Simulation summary

Within HISS, A15 PbV$_3$ is found to have a density of states within about 0.2 eV of the Fermi level of 0.572 states/eV per atom.
MoYC$_2$ [P6$_3$/mmc] was studied in WC, where its density of states within about 0.2 eV of the Fermi level equals 0.421 states/eV per atom.
Within TPSS, AlPN2 [P-4m2] (on the lattice of AlBN2) is found to have a density of states within about 0.2 eV of the Fermi level of 0.332 states/eV per atom.
Within r²SCAN+D3(BJ), Zn$_2$Si [Fm$\bar{3}$m] is found to have a density of states within about 0.2 eV of the Fermi level of 0.188 states/eV per atom and a mean Fermi velocity of 10.15 10⁵ m/s.
Within HISS, TiZrSi [I4/mmm] is found to have a density of states within about 0.2 eV of the Fermi level of 0.721 states/eV per atom.
In3GaP4 [R-3m] was studied in DFT (PBEsol), where its density of states within about 0.2 eV of the Fermi level equals 0.510 states/eV per atom.
Within MS-B86bl, ZnCaSr$_2$ [P4mm] is found to have a density of states within about 0.2 eV of the Fermi level of 0.988 states/eV per atom and a mean Fermi velocity of 3.363 10⁵ m/s.
dititanium nitride [Pnnm] (same cell size and shape as Zr$_2$N) was studied in vdW-DF-cx, where its density of states within about 0.2 eV of the Fermi level equals 0.666 states/eV per atom.
Within HSEsol, Mo$_3$TaHf$_2$ [P4mm] is found to have a density of states within about 0.2 eV of the Fermi level of 0.758 states/eV per atom.
1T-CrTe2 [P-3m1] was studied in rVV10, where its density of states within about 0.2 eV of the Fermi level equals 0.536 states/eV per atom, its mean Fermi velocity equals 5.015 10⁵ m/s, its spin polarisation near the Fermi level equals 45.63 % and its largest spin moment on one atom equals 2.772 μB.
IrNb$_5$ [Cmmm] was studied in DFT (PBEsol), where its density of states within about 0.2 eV of the Fermi level equals 0.582 states/eV per atom, its shear modulus (Hill average) equals 86.31 GPa, its Young's modulus (Hill average) equals 228.9 GPa, its Poisson's ratio (Hill average) equals 0.326, its longitudinal speed of sound in a polycrystal equals 5.558 km/s and its transverse speed of sound in a polycrystal equals 2.824 km/s.
W2CuAl [Pmmm] was studied in r2SCAN meta-GGA, where its density of states within about 0.2 eV of the Fermi level equals 0.447 states/eV per atom, its Drude plasma energy (mean over directions) equals 5.659 eV and its resistivity times mean free path, ρλ (mean over directions) equals 10.40 10⁻¹⁶ Ω m².
Ga$_2$PdRuTi$_2$ [P$\bar{6}$m2] (at 12 gigapascals) was studied in r2SCAN meta-GGA, where its density of states within about 0.2 eV of the Fermi level equals 0.501 states/eV per atom.
Within r²SCAN+rVV10, InNiTi [P6$_3$/mmc] is found to have a density of states within about 0.2 eV of the Fermi level of 0.696 states/eV per atom.
Within r²SCAN+rVV10, Ti$_2$SnTe$_6$ [P$\bar{3}$1m] is found to have a density of states within about 0.2 eV of the Fermi level of 0.543 states/eV per atom.
orthorhombic Ag2CdVS2Te2 [Fmm2] was studied in PBEsol+SOC, where its density of states within about 0.2 eV of the Fermi level equals 0.385 states/eV per atom, its largest spin moment on one atom equals 1.157 μB and its largest orbital moment on one atom, in size equals 0.049 μB.
InAg$_2$Ta [P2/m] was studied in DFT (PBEsol), where its density of states within about 0.2 eV of the Fermi level equals 0.534 states/eV per atom, its mean Fermi velocity equals 4.269 10⁵ m/s, its shear modulus (Hill average) equals 31.28 GPa, its Young's modulus (Hill average) equals 86.81 GPa, its Drude plasma energy (mean over directions) equals 4.543 eV and its resistivity times mean free path, ρλ (mean over directions) equals 14.06 10⁻¹⁶ Ω m².
Within DFT-LDA, Lu$_3$Ba [P4/mmm] is found to have a density of states within about 0.2 eV of the Fermi level of 1.659 states/eV per atom and a mean Fermi velocity of 2.375 10⁵ m/s.
ordered NbSe$_{0.75}$S$_{0.25}$ [P$\bar{6}$m2] (at 15 gigapascals) was studied in HSE06 hybrid DFT (remark: doubtful: the average over energy may be far from the value at the Fermi level itself, and can even change the other way), where its density of states within about 0.2 eV of the Fermi level equals 0.397 states/eV per atom.
Within rev-vdW-DF2, Mo$_5$Nb$_2$Ta [I4/mmm] (-1.5% biaxial strain parallel to (001)) is found to have a density of states within about 0.2 eV of the Fermi level of 0.546 states/eV per atom, an energy relative to the unstrained cell of 10.52 meV/atom and a mean in-plane stress, positive in tension of -7.015 GPa.
Rh$_5$CoMoGe [Pmmm] was studied in r2SCAN meta-GGA, where its density of states within about 0.2 eV of the Fermi level equals 0.654 states/eV per atom.
PbSn$_2$Si [P3m1] (at 1.5 gigapascals) was studied in HSE06 hybrid DFT, where its density of states within about 0.2 eV of the Fermi level equals 0.099 states/eV per atom.
Al$_3$V$_2$ [C2/m] (+2% [001] uniaxial strain, lateral dimensions fixed) was studied in r2SCAN meta-GGA, where its density of states within about 0.2 eV of the Fermi level equals 0.351 states/eV per atom, its energy relative to the unstrained cell equals 4.325 meV/atom and its uniaxial stress, positive in tension equals 4.777 GPa.
full-Heusler AlFeCo$_2$ (-3% biaxial strain in (001), no Poisson relaxation) was studied in DFT (PBEsol), where its density of states within about 0.2 eV of the Fermi level equals 0.324 states/eV per atom, its mean Fermi velocity equals 5.336 10⁵ m/s, its spin polarisation near the Fermi level equals 29.60 %, its largest spin moment on one atom equals 2.659 μB, its energy relative to the unstrained cell equals 30.96 meV/atom and its mean in-plane stress, positive in tension equals -16.04 GPa. When CoFe0.5Al0.5 (Pm-3m) is measured, the ordered moment is 2.68 μB (film, 10 nm, for Fe, 300 K, XMCD sum rules).
Within TM, LaRhNiZn [R3m] is found to have a density of states within about 0.2 eV of the Fermi level of 0.566 states/eV per atom and a mean Fermi velocity of 4.136 10⁵ m/s.
Within HSE06 hybrid DFT, Sn$_2$AgMg [P4/mmm] is found to have a density of states within about 0.2 eV of the Fermi level of 0.309 states/eV per atom and a mean Fermi velocity of 10.92 10⁵ m/s.
Within DFT (PBEsol), AgYAs [P6$_3$/mmc] is found to have a density of states within about 0.2 eV of the Fermi level of 0.569 states/eV per atom.
Lu2BiTe [R-3m] was studied in MS-PBEl, where its density of states within about 0.2 eV of the Fermi level equals 0.383 states/eV per atom and its mean Fermi velocity equals 6.802 10⁵ m/s.
SnIrTe$_4$ [C2/m] (uniaxial strain ∥ [001]: +3%) was studied in DFT (PBEsol), where its density of states within about 0.2 eV of the Fermi level equals 0.416 states/eV per atom, its energy relative to the unstrained cell equals 6.202 meV/atom and its uniaxial stress, positive in tension equals 2.423 GPa.
Within r²SCAN+rVV10, AlNb$_2$N [P6$_3$/mmc] is found to have a density of states within about 0.2 eV of the Fermi level of 0.266 states/eV per atom.
Pd$_3$Hf$_5$ [P4/mmm] was studied in DFT (PBEsol), where its density of states within about 0.2 eV of the Fermi level equals 0.798 states/eV per atom, its shear modulus (Hill average) equals 50.99 GPa, its Young's modulus (Hill average) equals 137.1 GPa, its elastic constant C11 equals 204.9 GPa, its elastic constant C12 equals 102.3 GPa and its elastic constant C13 equals 131.7 GPa.
SnIn$_4$Sb [P4/mmm] was studied in MS-PBEl, where its density of states within about 0.2 eV of the Fermi level equals 0.499 states/eV per atom.